Calculated properties

crystal & space group & method & remark & volume per atom [Å³ per atom] & lab value \\
\hline
BiSb$_{3}$S$_{2}$Se$_{2}$Te$_{2}$ & Pm & HSE06+D3 & - & 28.6 & - \\
Ra$_{2}$AuO$_{3}$ & Immm & r2SCAN+SOC & - & 19.8 & - \\
Co$_{2}$Rh$_{3}$NiAl$_{6}$ & Immm & PET-OMat-S (machine-learned potential) & - & 12.7 & - \\
Mg$_{2}$Sn$_{2}$GeO$_{8}$ & C2/m & DFT (PBEsol) & - & 11.8 & - \\
Rh$_{2}$AgGa$_{2}$ & P4/mbm & DFT (PBEsol) & - & 14.5 & - \\
Pb$_{3}$SnO & Pm-3m & SevenNet-l3i5 (machine-learned potential) & - & 27.3 & - \\
Ba$_{2}$CaAu & R3m & DFT (r2SCAN) & - & 47.9 & - \\
Cu$_{2}$ScLaO$_{4}$ & C2/m, No. 12 & MACE-MPA-0 (machine-learned potential) & - & 15.8 & - \\
InGa$_{2}$AlP$_{2}$As$_{2}$ & Fmm2 & vdW-DF2 & - & 25.2 & - \\
Ti$_{2}$V$_{2}$ZnAlC$_{2}$ & Imm2 & DFT (r2SCAN) & - & 12.7 & - \\
Sb7PS12 & Pm & r2SCAN+D3(BJ) & - & 24.0 & - \\
Co$_{3}$Al & I4/mmm & hybrid DFT (HSE06) & doubtful & 12.0 & - \\
Mg$_{3}$Se$_{2}$S & Cm & PBEsol+D3(BJ) & - & 24.7 & - \\
ordered Mg$_{0.5}$Zn$_{0.5}$Pd & Immm & hybrid DFT (HSE06) & - & 14.9 & - \\
SnGe3Si9C & Cm & hybrid DFT (HSE06) & - & 19.7 & - \\
Y4Al2O & I4/mmm & r2SCAN+rVV10 & - & 23.9 & - \\
Ni3Cu2Al & P-3m1 & DFT (PBEsol) & - & 11.1 & - \\
Fe$_{2}$Pd$_{8}$Au & C2/m & DFT (r2SCAN) & - & 14.8 & - \\
SrH$_{4}$N$_{2}$ & I4$_{1}$/amd & hybrid DFT (HSE06) & - & 11.9 & volume = 11.58 Å³/atom (diffraction) \\
Cd$_{3}$Pb$_{5}$Sn$_{2}$Se$_{4}$Te$_{6}$ & C2 & DFT (PBEsol) & - & 29.1 & - \\
ordered Mg$_{0.5}$Zn$_{1.5}$La & P4/mmm & PET-OMat-S (machine-learned potential) & doubtful: it relaxed to a cell whose proportions differ from the given one's by over 8% & 24.2 & - \\
Sr3CaZn4O8 & Pm & rigid-ion Morse (force field) & - & 13.5 & - \\
Zn2Hg2STe3 & Cm & Stillinger-Weber (force field) & - & 28.7 & - \\
MgHfPtPd & F-43m & DFT (r2SCAN) & - & 16.9 & - \\